First-principles data

Task: estimate the AM05 result for ScPdCu4 [F-43m].
Answer: calculated band gap 0.00 eV

Task: estimate the r²SCAN result for B7P2Bi3Sb2 [R3m, rhombohedral] (at 5 GPa) (remark: without LO-TO splitting).
Answer: top optical phonon 784 cm⁻¹

Task: estimate the SevenNet-l3i5 (machine-learned potential) result for Hf2Zr3TiN6 [P-62m, hexagonal].
Answer: energy of formation -1.68 eV per atom

Q: What does PET-OMat-S (machine-learned potential) give for alpha-iron disilicide (-1.6% biaxial strain in the (001) plane)?
A: The volume is 12.2 Å³ per atom.
In the lab, unstrained FeSi2 (P4/mmm) shows a volume of 12.88 Å³/atom (diffraction).

Task: estimate the GGA-PBEsol result for Hf3WO8 [Immm].
Answer: density of states within about 0.4 eV of the Fermi level 0.490 states/eV per atom, shear modulus (Hill average) 83.10 GPa, Young's modulus (Hill average) 223.0 GPa, Poisson's ratio (Hill average) 0.342, longitudinal speed of sound in a polycrystal 5.988 km/s and transverse speed of sound in a polycrystal 2.937 km/s

Q: What does HSE give for zinc monosulfide [R3m, rhombohedral] (+3% biaxial strain in the (0001) plane)?
A: The calculated band gap is 3.00 eV.
In experiments on unstrained ZnS (β (cubic)), the band gap is 3.6 eV (direct).

Task: estimate the PET-OMat-S+D3(BJ) (machine-learned potential) result for 3R-tungsten(IV) selenide.
Answer: mean lattice thermal conductivity at 300 K 36.57 W/(m K), lattice thermal conductivity across the c axis at 300 K 53.69 W/(m K), lattice thermal conductivity along the c axis at 300 K 2.316 W/(m K) and mean lattice thermal conductivity at 300 K with a single isotope of each element 39.52 W/(m K)
Measurements on WSe2 (P63/mmc) find a thermal conductivity of 2.2 W/(m K) (along c, 295 K, time-domain thermoreflectance). Measurements on WSe2 (phase not stated) find a thermal conductivity of 0.05 W/(m K) (along c, record low value, not typical of bulk crystal) and a thermal conductivity of 40 W/(m K) (in the basal plane, 298 K, two-dimensional sample).

Task: estimate the HISS result for Ni2SnPbO6 [R3, rhombohedral] (remark: doubtful: the cell and its end members may not have kept one structure).
Answer: energy of mixing from NiSnO3 and NiPbO3 in the R-3 structure -122.9 meV/atom

Q: What does r²SCAN give for IrNiCuAl [F-43m] (on the lattice of IrPtCuAl)?
A: The net moment is 0.04 μB per atom.

Task: estimate the r²SCAN result for Be3Zn2S3Se2 [R3m, rhombohedral].
Answer: energy of formation -0.96 eV per atom

Q: What does r²SCAN give for tI16-B2CO (at 2.5 GPa)?
A: The change in volume is -0.827 %.

Task: estimate the r²SCAN result for Zr2PtSi2 [P4/mbm, tetragonal].
Answer: resistivity at 300 K 88.4 μΩ cm